Calculated properties

Formula & Space group & Functional & Volume [Å³/atom] & observed \\
\hline
orthorhombic NaRuO3 & #62 & r²SCAN & 10.6 & - \\
LuMgPtIn & F-43m & r²SCAN & 19.2 & - \\
tetragonal LaGaN2 & #122 & r²SCAN & 14.5 & - \\
TiB & Pnma & PBE & 10.7 & volume 10.67 Å³/atom (diffraction) \\
monoclinic Mg2ZnP2 & #8 & HSEsol & 18.1 & - \\
orthorhombic ZrNbCo2H6 & #38 & r²SCAN & 7.5 & - \\
monoclinic Hg3Ga4Se9 & #5 & r²SCAN+rVV10 & 25.7 & - \\
KLiMoO4 & P63 & r²SCANh & 17.1 & - \\
rhombohedral K6Cu6AlF21 & #148 & r²SCAN & 13.1 & - \\
monoclinic Cs2KCrBr6 & #14 & PBE & 37.3 & - \\
rhombohedral LiLaTeF2 & #166 & HSE06 & 19.0 & - \\
orthorhombic BaCa2Br6 & #62 & r²SCAN+rVV10 & 34.3 & - \\
monoclinic BaBeGe2S6 & #5 & r²SCANh & 26.7 & - \\
Bi2O2S & Pnnm & optB86b-vdW & 17.8 & - \\
Ca2SiB2O7 & P21 & r²SCAN & 10.1 & Ca2SiB2O7 (P-421m): volume 10.19 Å³/atom (diffraction) \\
orthorhombic TcAl2 & #63 & r²SCAN & 14.3 & - \\